orthorhombic CaCu₂ (Imma) by DFT (PBEsol) -> average volume per atom 17.7 A^3/atom
monoclinic PbTiAlSnO₆ (Pm) by OFR2 -> average volume per atom 12.3 A^3/atom
monoclinic PbSn₂Te₂Se (C2) by DFT (r2SCAN) (remark: doubtful: the cells may differ in a second way, such as a distortion that only some of them made, so their differences needn't come from the stated change) -> average volume per atom 32.1 A^3/atom
GeS (Pmn21) by rVV10 -> average volume per atom 22.2 A^3/atom; vs measured: GeS (Pnma): volume 20.48 Å³/atom (diffraction)
tetragonal TaIr₂Cu (I4/mmm), biaxial ε_∥ = +1.6%, (001) plane by DFT (r2SCAN) -> average volume per atom 14.6 A^3/atom
trigonal Ti₄CN₃ (P3̄m1) by r2SCAN-L -> average volume per atom 9.7 A^3/atom
ScSb2Se4Br (C2/m) by DFT (PBEsol) -> average volume per atom 25.6 A^3/atom
Ti4MgC2P (P-6m2) by HISS -> average volume per atom 13.8 A^3/atom
CaPb2SnTe4 (P4/mmm), -2.4% biaxial strain in the (001) plane by DFT (PBEsol) -> average volume per atom 31.1 A^3/atom
orthorhombic CaAu (Cmcm) by hybrid DFT (HSE06) -> average volume per atom 25.9 A^3/atom
cubic GaSbO₄ (F4̄3m) by DFT (r2SCAN) -> average volume per atom 24.8 A^3/atom
monoclinic V₂Al₃ (C2/m), -2% [001] uniaxial strain by PET-OMAD-S (machine-learned potential) -> average volume per atom 14.1 A^3/atom
hexagonal BaAu (P6₃/mmc) by vdW-DF3-opt2 -> average volume per atom 39.7 A^3/atom; vs measured: BaAu (Pnma): volume 32.83 Å³/atom (diffraction)
HgZn3S3Te (R3m), +0.8% uniaxial strain along [1-100] by PET-MAD-S 1.6+D3(BJ) (machine-learned potential) -> average volume per atom 22.6 A^3/atom
Nb2GaP (R-3m) by r2SCAN+SOC -> average volume per atom 17.1 A^3/atom
epsilon-TaN (P6̄2m), pressure: 2 GPa by DFT (r2SCAN) -> average volume per atom 11.3 A^3/atom; vs measured: TaN (P-62m) at ambient pressure: volume 11.34 Å³/atom (diffraction)
rhombohedral Hg₂Zn₃S₅ (R3m) by hybrid DFT (HSE06) -> average volume per atom 22.3 A^3/atom
orthorhombic SrLaAgSe₃ (Cmcm) by DFT-LDA -> average volume per atom 25.6 A^3/atom
T-YNbO₄ by PET-OMAD-S (machine-learned potential) -> average volume per atom 12.1 A^3/atom; vs measured: YNbO4 (C2/c): volume 12.22 Å³/atom (diffraction)
Mg2GeSn (I4/mmm) by DFT (r2SCAN) -> average volume per atom 21.1 A^3/atom
KNa2P (Pmmn) by hybrid DFT (HSE06) -> average volume per atom 28.1 A^3/atom
monoclinic Tl₂Pb₂S₃ (C2/m), biaxial ε_∥ = -2%, (001) plane by r2SCAN+rVV10 -> average volume per atom 27.2 A^3/atom
K5AuBr4 (C2/m) by DFT (r2SCAN) -> average volume per atom 36.3 A^3/atom
trigonal Hf₃TiSe₅Te₃ (P3m1) by DFT-LDA -> average volume per atom 23.9 A^3/atom
monoclinic Cu₂CdSnTe₃S (Cm) by r2SCAN+D3(BJ) -> average volume per atom 27.2 A^3/atom
tetragonal Ti₃WRu₂ (P4/mmm) by PET-MAD-S 1.6 (machine-learned potential) -> average volume per atom 15.0 A^3/atom
Mg2SbN (R-3m) by HSE12+SOC -> average volume per atom 16.5 A^3/atom
monoclinic Rb₂SiF₂Cl₄ (C2/m) by SevenNet-0 (machine-learned potential) -> average volume per atom 27.5 A^3/atom
tetragonal Li₃Ag₃In₂Al₄Se₁₂ (I4̄) by DFT (PBEsol) -> average volume per atom 24.4 A^3/atom
monoclinic Cd₂Sn₃O₈ (C2/m) by DFT (PBEsol) -> average volume per atom 13.6 A^3/atom
monoclinic KNO₂ (C2) by DFT-LDA -> average volume per atom 16.4 A^3/atom; vs measured: KNO2 (Cm): volume 18.41 Å³/atom (diffraction)
V2PdCuS4 (P-3m1) by PET-MAD-S 1.6 (machine-learned potential) -> average volume per atom 16.0 A^3/atom